Calculated properties

Compound & Symmetry & System & Method & Remark & Result & experiment \\
\hline
GaNbO4 & I-4 & - & r2SCAN & - & shear modulus (Hill average) 13.97 GPa; Young's modulus (Hill average) 34.85 GPa; elastic constant C11 47.92 GPa; elastic constant C12 -1.51 GPa; elastic constant C13 18.23 GPa & - \\
ScRhCu$_{2}$ & I4/mmm & - & r2SCAN & - & resistivity times mean free path, ρλ (in the basal plane) 22.19 10⁻¹⁶ Ω m²; resistivity times mean free path, ρλ (along c) 14.78 10⁻¹⁶ Ω m² & - \\
V$_{3}$Cu$_{2}$ & I4/mmm & at 3 GPa & LDA & - & density of states within about 0.2 eV of the Fermi level 0.704 states/eV per atom & - \\
BaSiP2O8 & C2/m & -3% uniaxial strain along [010] & HSE06+BSE & - & refractive index at 589 nm with excitons 1.726 & - \\
Mg$_{2}$NiAg$_{3}$ & R$\bar{3}$m & on the lattice of Mg2NiCu3 & PET-OMat-S (machine-learned potential) & - & lowest optical phonon at the zone centre (negative if imaginary) -93.89 cm⁻¹ & - \\
SrZnGa$_{2}$O$_{5}$ & C2 & - & LDA & - & hole mass (harmonic mean over directions) 2.352 m_e & - \\
CaLaAgSe$_{3}$ & P2$_{1}$/m & - & HSE06 & - & computed smallest direct gap 1.977 eV & - \\
TiTaPtAl$_{3}$ & Amm2 & - & r2SCAN & - & density of states within about 0.2 eV of the Fermi level 0.418 states/eV per atom; Drude plasma energy (mean over directions) 4.010 eV; resistivity times mean free path, ρλ (mean over directions) 16.45 10⁻¹⁶ Ω m² & - \\
Mg$_{2}$Y & P6/mmm & - & PBEsol & - & volume 25.4 Å³ per atom & Mg2Y (P63/mmc): volume 25.65 Å³/atom (diffraction) \\
NaGeCl3 & R3c & - & PBEsol & - & volume 27.2 Å³ per atom & - \\
FrLuTe2 & P63/mmc & - & r2SCAN & without LO-TO splitting & top optical phonon 154 cm⁻¹ & - \\
ScRhZnAu & Pmmm & - & PBEsol & - & energy of formation -0.64 eV per atom & - \\
TaTiMo4 & P-3m1 & - & optB88-vdW & - & volume 16.1 Å³ per atom & - \\
Ba2LaNbO6 & C2/m & -1% uniaxial strain along [010] & r2SCAN+D3(BJ) & - & volume 16.0 Å³ per atom & unstrained Ba2LaNbO6 (C2/m): volume 16.10 Å³/atom (diffraction) \\
In$_{4}$BiP$_{3}$ & P$\bar{4}$3m & - & r2SCAN & - & shear modulus (Hill average) 27.54 GPa; Young's modulus (Hill average) 71.11 GPa; highest zone-centre vibration of the computed cell 290.6 cm⁻¹; energy of mixing from InP and InBi in the F-43m structure 74.18 meV/atom; Poisson's ratio (Hill average) 0.291; longitudinal speed of sound in a polycrystal 4.111 km/s & - \\
Sc$_{2}$AlF$_{9}$ & P$\bar{3}$m1 & -2.4% biaxial strain in the (0001) plane & PBEsol & - & lowest optical phonon at the zone centre (negative if imaginary) -34.60 cm⁻¹; mean electronic relative permittivity 2.164; long-wavelength refractive index (mean over directions) 1.471; birefringence (extraordinary less ordinary index) 0.022 & - \\